Simulation summary

With GGA-PBE, we obtain for a substitutional indium impurity at the germanium site in KAgGeF6 (No. 216) (substituted fraction x = 1/4) a lattice constant a of 8.596 Å, a mean distance from the doped site to its 6 nearest neighbours of 2.096 Å and a change in volume per atom of 0.487 %.

Calculations on a substitutional lead impurity at the indium site (site 1 of 2) in InGa2N3 (No. 156) (substituted fraction x = 1/6) with GGA-PBE (remark: doubtful: it includes the strain energy of another functional's geometry) yield a substitution energy of 2.12 eV.

Calculations on the (100) surface of Mn2Al5 (P4/mbm) (13.2 Å film) with GGA-PBE yield a surface energy of 1.65 J/m².

Calculations on In4Ga2AsP2Sb3 (P1) with DFT-LDA yield a volume of 27.5 Å³ per atom.

Calculations on β-tin-type InSb with PET-OMat-S (machine-learned potential) yield a formation energy of -0.01 eV per atom. Experiment gives InSb (F-43m) a formation enthalpy of -34.1 kJ/mol (298 K, tin solution calorimetry).

With DFT-LDA, we obtain for Cd4ZnHgTe6 (No. 6) (remark: doubtful: the gap is so narrow that the bands may be inverted) an electron effective mass of 0.02 electron masses.

Calculations on a substitutional gallium impurity at the tin site in 2H-SnS2 (substituted fraction x = 1/9) with PBE+D3(BJ) yield a lattice constant a of 3.669 Å, a lattice constant c of 5.583 Å, a mean distance from the doped site to its 6 nearest neighbours of 2.502 Å and a change in volume per atom of -3.886 %.

With GGA-PBEsol, we obtain for the (100) surface of CoCuAl2 (No. 31) (4.1-Å-thick slab) a work function of 4.64 eV.